Calculated properties

According to DFT (PBEsol), orthorhombic Ga4AlP5 (space group Imm2, #44) has a volume of 20 Å³ per atom.
According to PET-OMat-S (machine-learned potential), CoNiGeSi (space group Pmc21) has a volume of 13 Å³ per atom.
At the DFT-LDA level, cubic Ga4AsP3 (space group P-43m, #215) shows a volume of 21 Å³ per atom.
At the DFT-LDA level, orthorhombic ZrTiSi4 (space group Amm2, #38) shows a volume of 15 Å³ per atom.
According to DFT (PBE), trigonal In2AlP2As (space group P3m1, #156) has a volume of 25 Å³ per atom.
According to PET-OMat-S (machine-learned potential), monoclinic TaW5 (space group P2/m, #10) has a volume of 16 Å³ per atom.
According to PBEsol+D3(BJ), orthorhombic Cd3F2Br2Cl2 (space group Fmmm, #69) has a volume of 27 Å³ per atom.
At the SevenNet-l3i5 (machine-learned potential) level, trigonal Ga2AlN3 (space group P3m1, #156) shows a volume of 11 Å³ per atom.
According to DFT (PBE), cubic Al3InN4 (space group Pm-3m, #221) has a volume of 10 Å³ per atom.
According to DFT (r2SCAN), NiAgCu2 (space group P4mm) has a volume of 13 Å³ per atom.
According to DFT (PBE), InGa2AsSb2 (space group P3m1) has a volume of 30 Å³ per atom.
According to PET-MAD-S 1.6 (machine-learned potential), monoclinic Cd3S2Te (space group C2/m, #12) has a volume of 23 Å³ per atom.
According to PET-OMat-S (machine-learned potential), rhombohedral Li3Ga2 (space group R-3m, #166) has a volume of 15 Å³ per atom. Measurements on it find a volume of 15.30 Å³/atom (diffraction).
At the rVV10 level, tetragonal PbSnO2 (space group I-4m2, #119) shows a volume of 20 Å³ per atom.
According to DFT (PBEsol), tetragonal Zn2CdF2Br4 (space group I4/mmm, #139) has a volume of 24 Å³ per atom.
According to DFT (PBEsol), Nb4NiSn (space group P4/mcc) has a volume of 17 Å³ per atom.
According to PET-MAD-S 1.6+D3(BJ) (machine-learned potential), monoclinic Sn2S3Se (space group Cm, #8) has a volume of 24 Å³ per atom.
According to DFT (PBEsol), monoclinic Ti5NbN6 (space group C2/m, #12) has a volume of 10 Å³ per atom.
At the SevenNet-l3i5 (machine-learned potential) level, α-cristobalite SiO2 (space group P4_12_12, #92) shows a volume of 15 Å³ per atom. Experiment gives it a volume of 14.11 Å³/atom (10 K, diffraction).
At the PET-OMat-S (machine-learned potential) level, tetragonal WMoGe2Si2 (space group P4mm, #99) shows a volume of 14 Å³ per atom.
At the DFT (PBEsol) level, monoclinic Zn2SSe (space group Cm, #8) shows a volume of 21 Å³ per atom.
At the optB88-vdW+U level, HfTa2TiO8 (space group Cmm2) shows a volume of 12 Å³ per atom.
According to DFT (PBEsol), PbSO3 (space group P21/m) has a volume of 14 Å³ per atom. When it is measured, the volume is 14.77 Å³/atom (diffraction).
At the DFT (PBEsol) level, full-Heusler FeCo2In shows a volume of 13 Å³ per atom. When it is measured, the volume is 11.67 Å³/atom (diffraction).
At the DFT (PBEsol) level, cubic ZnCdGa4O8 (space group F-43m, #216) shows a volume of 11 Å³ per atom.
At the PET-MAD-S 1.6 (machine-learned potential) level, rhombohedral Hf3ZrN4 (space group R-3m, #166) shows a volume of 12 Å³ per atom.
At the DFT (PBE) level, WCrN2 (space group I4mm) shows a volume of 11 Å³ per atom.
At the DFT (r2SCAN) level, orthorhombic GeTiO4 (space group Pmmm, #47) shows a volume of 10 Å³ per atom.
At the MACE-MPA-0 (machine-learned potential) level, orthorhombic LaAlO3 (space group Imma, #74) shows a volume of 11 Å³ per atom. As measured, LaAlO3 (Pm-3m) has a volume of 11.08 Å³/atom (diffraction).
According to DFT (PBEsol), Na6SO5 (space group P3) has a volume of 14 Å³ per atom.
At the SevenNet-l3i5 (machine-learned potential) level, monoclinic Nb2AsP (space group Pc, #7) shows a volume of 17 Å³ per atom.
At the PET-MAD-S 1.6 (machine-learned potential) level, hexagonal Ta2NbV3N6 (space group P-6, #174) shows a volume of 11 Å³ per atom.